1. Pd(BF4)F [P4/n]: r²SCAN modulus of rigidity 21.6 GPa, tensile modulus 54.7 GPa, Poisson's ratio σ 0.27, ρ 4.02 g cm⁻³, incompressibility K 36.1 GPa, universal anisotropy 7.1
2. Hf1 Zn1 Zr2 [P4/mmm, #123]: r²SCAN modulus of rigidity 43.6 GPa, tensile modulus 115 GPa, Poisson's ratio σ 0.31, ρ 8.51 g cm⁻³, incompressibility K 103 GPa, universal anisotropy 2.1
3. Ga1 Ir1 Rh1 Ti1 [I-4m2, #119]: r²SCAN modulus of rigidity 108 GPa, tensile modulus 281 GPa, Poisson's ratio σ 0.30, ρ 12.1 g cm⁻³, incompressibility K 235 GPa, universal anisotropy 0.35
4. YFe2AsN [Cmcm]: r²SCAN modulus of rigidity 73.1 GPa, tensile modulus 186 GPa, Poisson's ratio σ 0.27, ρ 6.83 g cm⁻³, incompressibility K 134 GPa, universal anisotropy 0.12
5. CoPtSbO6 [P42nm]: r²SCAN+U modulus of rigidity 102 GPa, tensile modulus 266 GPa, Poisson's ratio σ 0.31, ρ 8.03 g cm⁻³, incompressibility K 227 GPa, universal anisotropy 2.1
6. Pt5Ga3 [Cmmm]: r²SCAN modulus of rigidity 52.0 GPa, tensile modulus 144 GPa, Poisson's ratio σ 0.39, ρ 16.5 g cm⁻³, incompressibility K 212 GPa, universal anisotropy 1.0
7. Sc3SbO7 [Cmcm]: r²SCAN modulus of rigidity 104 GPa, tensile modulus 263 GPa, Poisson's ratio σ 0.27, ρ 4.86 g cm⁻³, incompressibility K 188 GPa, universal anisotropy 0.21
8. Y2ScGa2 [C2/m]: r²SCAN modulus of rigidity 38.8 GPa, tensile modulus 97.2 GPa, Poisson's ratio σ 0.25, ρ 4.98 g cm⁻³, incompressibility K 65.2 GPa, universal anisotropy 1.3
9. Ca3 Co2 O6 [C2/c, #15]: r²SCAN+U modulus of rigidity 74.8 GPa, tensile modulus 187 GPa, Poisson's ratio σ 0.25, ρ 4.50 g cm⁻³, incompressibility K 124 GPa, universal anisotropy 0.50; vs measured: Ca3 Co2 O6 (R-3c): bulk modulus = 154 GPa (powder, 295 K, synchrotron XRD in a diamond anvil cell to 32 GPa)
10. Au1 O1 Sc2 Ti1 [P4/mmm, #123]: r²SCAN modulus of rigidity 77.5 GPa, tensile modulus 196 GPa, Poisson's ratio σ 0.26, ρ 7.45 g cm⁻³, incompressibility K 138 GPa, universal anisotropy 0.11
11. Nb1 Ni1 Ti4 [P4/mmm, #123]: r²SCAN modulus of rigidity 36.6 GPa, tensile modulus 101 GPa, Poisson's ratio σ 0.38, ρ 5.91 g cm⁻³, incompressibility K 136 GPa, universal anisotropy 3.1
12. Mg2Cd2TeSe3 [C2]: r²SCAN+rVV10 modulus of rigidity 15.1 GPa, tensile modulus 41.0 GPa, Poisson's ratio σ 0.36, ρ 4.61 g cm⁻³, incompressibility K 48.7 GPa, universal anisotropy 1.2
13. Ba3 Ga1 Sb3 [Pnma, #62]: r²SCAN+rVV10 modulus of rigidity 18.7 GPa, tensile modulus 47.4 GPa, Poisson's ratio σ 0.27, ρ 5.25 g cm⁻³, incompressibility K 34.3 GPa, universal anisotropy 0.52; vs measured: density = 5.28 g/cm³ (orthorhombic, calculated from X-ray cell)
14. Ag1 Cr4 Ga1 S8 [F-43m, #216]: r²SCAN modulus of rigidity 37.5 GPa, tensile modulus 98.8 GPa, Poisson's ratio σ 0.32, ρ 4.14 g cm⁻³, incompressibility K 90.7 GPa, universal anisotropy 0.14
15. B4 La2 Ni5 [C2/m, #12]: r²SCAN modulus of rigidity 69.0 GPa, tensile modulus 179 GPa, Poisson's ratio σ 0.30, ρ 7.34 g cm⁻³, incompressibility K 146 GPa, universal anisotropy 0.68
16. Y4Ru2Ag [R-3m]: r²SCAN modulus of rigidity 28.1 GPa, tensile modulus 76.0 GPa, Poisson's ratio σ 0.35, ρ 6.83 g cm⁻³, incompressibility K 84.8 GPa, universal anisotropy 1.3
17. Au2 Cu5 Rh1 [I4/mmm, #139]: r²SCAN modulus of rigidity 49.0 GPa, tensile modulus 134 GPa, Poisson's ratio σ 0.37, ρ 12.7 g cm⁻³, incompressibility K 170 GPa, universal anisotropy 3.1
18. Ca1 Nb1 Pd6 [P4/mmm, #123]: r²SCAN modulus of rigidity 69.7 GPa, tensile modulus 180 GPa, Poisson's ratio σ 0.29, ρ 9.94 g cm⁻³, incompressibility K 146 GPa, universal anisotropy 0.24
19. In1 Te6 Y3 [Cmc21, #36]: r²SCAN+rVV10 modulus of rigidity 21.8 GPa, tensile modulus 56.1 GPa, Poisson's ratio σ 0.29, ρ 5.78 g cm⁻³, incompressibility K 44.3 GPa, universal anisotropy 0.43
20. Mg2 Te6 Tl3 U1 [C2/m, #12]: r²SCAN+rVV10 modulus of rigidity 17.4 GPa, tensile modulus 44.8 GPa, Poisson's ratio σ 0.29, ρ 7.17 g cm⁻³, incompressibility K 35.5 GPa, universal anisotropy 1.1
21. Ba2EuTaO6 [R-3]: r²SCAN modulus of rigidity 48.5 GPa, tensile modulus 130 GPa, Poisson's ratio σ 0.34, ρ 7.56 g cm⁻³, incompressibility K 138 GPa, universal anisotropy 0.45
22. Ba1 Cu2 Pd3 [P6/mmm, #191]: r²SCAN modulus of rigidity 45.3 GPa, tensile modulus 119 GPa, Poisson's ratio σ 0.31, ρ 8.91 g cm⁻³, incompressibility K 105 GPa, universal anisotropy 0.05
23. Ru [R-3m, #166]: r²SCAN modulus of rigidity 199 GPa, tensile modulus 498 GPa, Poisson's ratio σ 0.25, ρ 12.4 g cm⁻³, incompressibility K 336 GPa, universal anisotropy 0.17; vs measured: Ru (P63/mmc): Young's modulus = 411.88 GPa; Ru (hcp, P63/mmc): shear modulus = 171 GPa (298 K, approximate), Poisson's ratio = 0.251, bulk modulus = 319.1 GPa (powder, 300 K, XRD compression curve to 151 GPa); Ru (hexagonal close packed, P63/mmc): density = 12.2 g/cm³
24. Fe8 Nb3 Zr1 [R3m, #160]: r²SCAN modulus of rigidity 90.8 GPa, tensile modulus 229 GPa, Poisson's ratio σ 0.26, ρ 8.08 g cm⁻³, incompressibility K 160 GPa, universal anisotropy 0.07